Simulation summary

Within r2SCAN0, alpha-MgH2 is found to have a computed minimum direct energy gap of 6.99 eV.

B1 RbH was studied in optB88-vdW, where its computed minimum direct energy gap equals 2.92 eV. In experiments on RbH (Fm-3m), the optical gap is 4.91 eV (at an unstated temperature, by optical transmission).

Within r2SCAN0, NaCl-type BaS (on the r2SCAN+rVV10 structure) is found to have a computed minimum direct energy gap of 4.15 eV. Measurements on it find a smallest direct gap of 3.94 eV (NaCl structure, 2 K, at X).

Within r2SCANh, MnSiO3 (space group P21/c, monoclinic) is found to have a computed minimum direct energy gap of 3.77 eV.

Within G0W0@r2SCAN, SrZrO3 (space group Pnma, orthorhombic) (on the r2SCAN structure) is found to have a computed minimum direct energy gap of 5.92 eV.

Within DD-r2SCANH with spin-orbit coupling, Na2SrGeS4 (space group R3c) (on the r2SCAN structure) is found to have a computed minimum direct energy gap of 4.77 eV. Measurements on it find a band gap of 3.8 eV (powder, optical absorption edge).

Within HSEsol, NaCl-type YbSe is found to have a computed minimum direct energy gap of 1.27 eV.

Zn2MoO4(SeO3) (space group P21, monoclinic) was studied in rVV10, where its computed minimum direct energy gap equals 3.49 eV.

SmBiW2O9 (space group Pnma) (on the r2SCAN structure) was studied in PBE0 (remark: 4f levels left out), where its computed minimum direct energy gap equals 5.24 eV.

Within r2SCAN0, Li2In2GeS6 (space group Cc) is found to have a computed minimum direct energy gap of 4.13 eV. In the lab, it shows a band gap of 3.45 eV.

GaV4S8 (space group F-43m, cubic) was studied in HSE06+D3, where its computed minimum direct energy gap equals 1.26 eV. In experiments on it, the band gap is 0.26 eV (cubic lacunar spinel, single crystal, 300 K, infrared reflectivity).

CrC6O6 (space group Pnma, orthorhombic) was studied in B3LYP (remark: it relaxed far from the starting structure), where its computed minimum direct energy gap equals 5.34 eV.

Within optB86b-vdW, InSb2Se4Br (space group C2/m, monoclinic) is found to have a computed minimum direct energy gap of 1.05 eV. Experiment gives InSb2Se4Br (C2/m) a band gap of 1.35 eV (UV-vis diffuse reflectance).

Within PBE+D3, scheelite-type CaMoO4 is found to have a computed minimum direct energy gap of 3.37 eV. In the lab, it shows a band gap of 4.5 eV (tetragonal scheelite, single crystal, optical absorption).

Within PBE0, BaV2O5(SeO3) (space group Pnma, orthorhombic) is found to have a computed minimum direct energy gap of 4.12 eV. Experimentally, it has a band gap of 2.13 eV (powder, UV-vis diffuse reflectance).

Within HSE06, TlHgCl3 (space group Pnma, orthorhombic) is found to have a computed minimum direct energy gap of 4.11 eV. Experiment gives it a band gap of 2.74 eV (single crystal, 292 K, optical absorption edge).

Within evGW0, wulfenite (PbMoO4) (on the r2SCAN structure) is found to have a computed minimum direct energy gap of 4.78 eV.

KF (space group Fm-3m) (on the r2SCAN structure) was studied in evGW0, where its computed minimum direct energy gap equals 11.23 eV. Experiment gives it a band gap of 10.7 eV (rocksalt).

monoclinic Ga2Se3 was studied in r2SCAN+D4, where its computed minimum direct energy gap equals 1.66 eV. Experimentally, it has a band gap of 1.98 eV (β, 300 K, electrical).

corundum-type Mg4Nb2O9 was studied in r2SCAN0, where its computed minimum direct energy gap equals 6.50 eV.

Within HSE06, NaCl-type LiBr is found to have a computed minimum direct energy gap of 6.21 eV. In experiments on LiBr (Fm-3m), the band gap is 7.95 eV (NaCl structure).

Tl3PS4 (space group Pnma, orthorhombic) (on the r2SCAN+rVV10 structure) was studied in r2SCANh, where its computed minimum direct energy gap equals 2.74 eV. Experimentally, it has a band gap of 2.2 eV (from P K emission and absorption edges, error 0.3 eV, X-ray emission and absorption).

Within PBEsol-1/2, CaWO4 (space group I41/a) (on the r2SCAN structure) is found to have a computed minimum direct energy gap of 5.61 eV.

Within B3LYP, monoclinic GeP (space group C2/m, monoclinic) (on the r2SCAN+rVV10 structure) (remark: it relaxed far from the starting structure) is found to have a computed minimum direct energy gap of 1.74 eV. As measured, it has a band gap of 0.9 eV.

α-GeSe (space group Pnma) (on the r2SCAN+rVV10 structure) was studied in G0W0@r2SCAN, where its computed minimum direct energy gap equals 1.54 eV. Experiment gives it a smallest direct gap of 1.21 eV (orthorhombic layered, 300 K, photoreflectance).

Tl2Cu2SnS4 (space group Ibam, orthorhombic) was studied in HSEsol, where its computed minimum direct energy gap equals 1.62 eV.

calciotantite (CaTa4O11) was studied in HSE06+D3, where its computed minimum direct energy gap equals 5.30 eV. When CaTa4O11 (P6322) is measured, the band gap is 4.5 eV (optical transmission).

Within G0W0@HSE06, chalcopyrite ZnGeAs2 (space group I-42d) (on the r2SCAN structure) is found to have a computed minimum direct energy gap of 1.23 eV. In the lab, it shows a band gap of 1.15 eV.

Within DD-r2SCANH with spin-orbit coupling, hexagonal YAlO3 (space group P63/mmc) (on the r2SCAN structure) is found to have a computed minimum direct energy gap of 7.14 eV.

NaH3Se2O6 (space group P21/c, monoclinic) (on the r2SCAN structure) was studied in HSE06, where its computed minimum direct energy gap equals 5.96 eV. In experiments on it, the optical gap is 4.95 eV (α, single crystal, 293 K, optical absorption edge).

chalcopyrite CuAlTe2 was studied in HSE06, corrected for spin-orbit coupling, where its computed minimum direct energy gap equals 2.02 eV. As measured, it has a band gap of 2.06 eV.

Within r2SCANh, α-MnS is found to have a computed minimum direct energy gap of 3.29 eV.